Calculated properties

crystal, symmetry, case, theory, remark, result, measured
θ-tantalum nitride, P-6m2, -, DFT-PBEsol, -, cell parameter a 2.924 Å; cell length c 2.871 Å; mass per unit volume 15.23 g/cc; average nearest-neighbor distance 2.216 Å; shortest N nearest-neighbour distance 2.216 Å; longest N–neighbour distance in the first coordination sphere 2.216 Å, "a = 2.938, c = 2.883 Å (diffraction); TaN (phase not stated): density = 14.1 g/cm³ (X-ray density)"
MgCd2CoO4, P3m1, -, DFT-r2SCAN, not the ground state; doubtful, density of states N(E) averaged over approximately EF ± 0.2 eV 0.088 states/eV per atom; spin polarization around the Fermi energy -80.96 %, -
rhombohedral Al10CoTa, R-3, -, PET-MAD-S 1.6 (machine-learned potential), -, mean atomic volume 15.0 A^3/atom, -
monoclinic Ni2PdPtSi4, Pm, -, MACE-MPA-0 (machine-learned potential), -, mean atomic volume 13.6 A^3/atom, -
tetragonal Ti2ZrSr3O9, P4/mmm, "ε_biax = +3% in the (001) plane, all other strains zero", DFT-PBE, -, ⟨σ∥⟩ (tension positive) 9.937 GPa, -
tetragonal TiSi3O8, P-4m2, +2% axial strain along [001] at fixed cross-section, DFT-r2SCAN, -, theoretical band gap 4.53 eV, -
rhombohedral Nb2CN, R-3m, uniaxial strain ∥ [0001]: +1.6%, DFT-PBE, -, avg. transverse strain εT -0.402 %, -
orthorhombic Al3Pt2Nb, Pmc2_1, -, PET-OMat-S (machine-learned potential), without LO-TO splitting, ω_max(Γ) 373 cm-1, -
LaCuSTe, P21/c, -1.5% biaxial strain in the (010) plane, DFT-r2SCAN, -, cell parameter a 6.413 Å; unit-cell edge length b 7.867 Å; cell length c 7.398 Å; mass per unit volume 6.466 g/cc; average nearest-neighbor distance 2.519 Å; shortest La nearest-neighbour distance 2.871 Å, "LaCuSTe (P21/c): a = 6.495, b = 7.769, c = 7.466 Å (153 K, X-ray diffraction, on the paper's own axes)"
hexagonal MnCaN2, P6_3/mmc, -, rSCAN, -, theoretical band gap 0.32 eV, -
face-centered cubic gold, -, P = 8 GPa, PET-OMAD-S (machine-learned potential), -, mean atomic volume 16.2 A^3/atom, Au (Fm-3m) at ambient pressure: volume = 16.96 Å³/atom (diffraction)
tetragonal VHfN2, P4/mmm, -, DFT-PBEsol, -, mean atomic volume 10.3 A^3/atom, -